Computed values

## RbBe4As3 in P4/mmm
PET-MAD-S 1.6 (machine-learned potential) results
remark: without LO-TO splitting
maximum zone-center phonon frequency (no LO-TO splitting): 535 cm^-1

## CsCdSbCl6 in P312
PBEsol results
remark: without LO-TO splitting
maximum zone-center phonon frequency (no LO-TO splitting): 246 cm^-1

## Ca2SnO4 in Pbam, +1.5% biaxial strain in the (001) plane
HISS results
remark: without LO-TO splitting
maximum zone-center phonon frequency (no LO-TO splitting): 651 cm^-1

## Sr2CaIn3Bi6 in C2/m
PBEsol results
remark: without LO-TO splitting
maximum zone-center phonon frequency (no LO-TO splitting): 148 cm^-1

## BiNbO4 in Pbcn, on the lattice of BiVO4
r2SCAN results
remark: without LO-TO splitting
maximum zone-center phonon frequency (no LO-TO splitting): 780 cm^-1
experiment: unstrained BiNbO4 (Pnna): highest zone-centre phonon = 894 cm⁻¹ (powder, Raman scattering at room temperature)

## NbReMo2Se8 in Pmm2, +3% biaxial strain in the (010) plane, other dimensions held
r2SCAN+rVV10 results
remark: without LO-TO splitting
maximum zone-center phonon frequency (no LO-TO splitting): 312 cm^-1

## VWMo2Si8 in Pmmm
PET-OMat-S (machine-learned potential) results
remark: without LO-TO splitting
maximum zone-center phonon frequency (no LO-TO splitting): 444 cm^-1

## ordered LiGa0.5Al0.5SeS in C2, on the lattice of Li2InAlSe2S2
MACE-MPA-0 (machine-learned potential) results
remark: without LO-TO splitting
maximum zone-center phonon frequency (no LO-TO splitting): 370 cm^-1

## Nb6RhGa in Pm-3
HSE06 results
remark: without LO-TO splitting
maximum zone-center phonon frequency (no LO-TO splitting): 273 cm^-1

## Mn3Co in Pm-3m
GAM results
remark: doubtful; without LO-TO splitting
maximum zone-center phonon frequency (no LO-TO splitting): 259 cm^-1

## GeSbTe3 in R3m, -1.6% uniaxial strain along [1-100]
r2SCAN+rVV10 results
remark: without LO-TO splitting
maximum zone-center phonon frequency (no LO-TO splitting): 195 cm^-1

## ZrCo3Si2 in P6/mmm
r2SCAN results
remark: without LO-TO splitting
maximum zone-center phonon frequency (no LO-TO splitting): 493 cm^-1